First-principles data

ZrGeO4 [P-421m] was studied in r²SCAN, where its ΔHf equals -2.7 eV atom⁻¹. monoclinic Ca8TiSn15O40 [Cm] was studied in HSE, where its ΔHf equals -2.1 eV atom⁻¹. Fe8Ir [R-3] was studied in r²SCAN, where its density equals 9.72 g/cm3, its signed distance to the hull of all other phases (positive above) equals 1 meV atom⁻¹, its atomization energy per atom equals 5.02 eV atom⁻¹ and its density of states at the Fermi level equals 0.64 per eV per atom. orthorhombic K2PdO2 [Immm] was studied in r²SCAN, where its total magnetic moment per atom equals 0.0 Bohr magnetons per atom. orthorhombic Ti2Ni3Cu3 [Pmm2] was studied in r²SCAN, where its density equals 8.00 g/cm3, its signed distance to the hull of all other phases (positive above) equals 27 meV atom⁻¹, its atomization energy per atom equals 4.64 eV atom⁻¹ and its density of states at the Fermi level equals 0.48 per eV per atom. A (10-1)-oriented surface of monoclinic Ti3W [P2_1/m] was studied in r²SCAN, where its E_surf equals 1.9 J/m2. Within r²SCAN, orthorhombic ordered MgTe0.25Se0.75 [Pmn2_1] is found to have a shear modulus of 16 GPa and a Young modulus of 43 GPa. A (110)-oriented surface of tetragonal Ti3Pd7 [P4/mmm] was studied in r²SCAN, where its E_surf equals 1.6 J/m2. Within r2SCAN+rVV10, rhombohedral LiGe3SbTe5 [R3m] is found to have a density of 5.98 g/cm3, a signed distance to the hull of all other phases (positive above) of 33 meV atom⁻¹ and an atomization energy per atom of 3.13 eV atom⁻¹. Within r2SCAN+rVV10, hexagonal SrBe3O4 [P-62c] is found to have a total magnetic moment per atom of 0.0 Bohr magnetons per atom. Within r2SCAN+rVV10, a (10-1)-oriented surface of uzonite (As4S5) is found to have an E_surf of 0.1 J/m2. Within r2SCAN+rVV10, the (0001) surface of Y2Ag2InSn [P3m1] is found to have an E_surf of 1.5 J/m2. Within HSE, Y3IrO6 [R-3] is found to have a cell volume per atom of 14 Å³ per atom. orthorhombic SrV2O6 [Pnma] was studied in HSE06 (on a learned potential's structures, which DFT didn't relax again where its forces were small, with any size correction from that potential's own relaxations, and in HSE06's lattice), where its Em (Cu_i, lowest-barrier path, HSE06) equals 0.571 eV. Within r2SCAN+rVV10, hexagonal RbHg(NO3)Cl2 [P6_3/mmc] is found to have an effective mass of electrons of 1.21 m_e. Within r²SCAN, a (010)-oriented surface of orthorhombic Hf3AsN [Cmcm] is found to have an E_surf of 2.0 J/m2. A (210)-oriented surface of cubic V6MnSi [Pm-3] was studied in r²SCAN (remark: on (210), with the saddle 0.85 eV below the gas), where its DFT-r2SCAN reaction barrier for H2O dissociation starting from the free molecule and clean surface equals 0.00 eV. alpha-Ga2O3 [R-3c] (no spin) was studied in r²SCAN, where its cell volume per atom equals 10 Å³ per atom. When Ga2O3 (C2/m) is measured, the volume is 10.44 Å³/atom (273 K, diffraction). A dilute Ga solute in W31Ga [Fm-3m] was studied in r²SCAN, where its impurity solution enthalpy equals 0.72 eV, its dopant solution energy at the solubility limit equals 0.83 eV, its ΔV per solute atom equals -1.3 Å³ and its binding energy of the impurity-vacancy pair equals 0.44 eV. ZnAlSbTe [Pmn21] was studied in r²SCAN, where its total magnetic moment per atom equals 0.0 Bohr magnetons per atom. Within r2SCAN+U (on a learned potential's structures, which DFT didn't relax again where its forces were small, with any size correction from that potential's own relaxations), trigonal Sr4Ni3O9 [P321] (remark: here with no correction for the supercell's size) is found to have an activation barrier for oxygen vacancy migration in three dimensions of 1.78 eV. Within r²SCAN, orthorhombic ordered TiGe0.5Si1.5 [C222_1] is found to have a B0 of 141 GPa. Within r²SCAN, Y2PtZn [P21/m] is found to have a B0 of 82 GPa. Within r2SCAN+rVV10, orthorhombic CuInTeS [I2_12_12_1] is found to have a cell volume per atom of 25 Å³ per atom. Li at infinite dilution in monoclinic LiNb18Ga11 [C2] was studied in r²SCAN (remark: with the Li on Nb), where its impurity solution enthalpy equals 0.96 eV, its dopant solution energy at the solubility limit equals 1.35 eV, its ΔV per solute atom equals -0.1 Å³ and its binding energy of the impurity-vacancy pair equals 0.54 eV. Within r²SCAN, a (102)-oriented surface of tetragonal MgBeTe2 [I-42d] (remark: on (102), next to Be and Te) is found to have a DFT-r2SCAN reaction barrier for H2 dissociation starting from the free molecule and clean surface of 1.272 eV. Lu2ZnS4 [Pnma] was studied in DD-r2SCANH with spin-orbit coupling, where its calculated band gap Eg equals 3.8 eV. When it is measured, the band gap is 3.7 eV (olivine type). tetragonal PtSe [P4_2/m] was studied in r2SCAN+rVV10, where its cell volume per atom equals 20 Å³ per atom. Within r2SCAN+rVV10, BaGaN [Cmcm] is found to have a total magnetic moment per atom of 0.0 Bohr magnetons per atom. The (100) surface of Sc2GeTe4 [C2/m] was studied in r2SCAN+rVV10, where its EA (semi-local DFT) equals 4.41 eV and its VBM depth below vacuum (semi-local functional) equals 4.87 eV. Within RPBE, a (110)-oriented surface of monoclinic Mg17Al11Pb [Cm] is found to have an Ead of N using RPBE of -0.66 eV. A (101)-oriented surface of orthorhombic Y5Si6 [Cmmm] was studied in r²SCAN, where its E_surf equals 1.1 J/m2.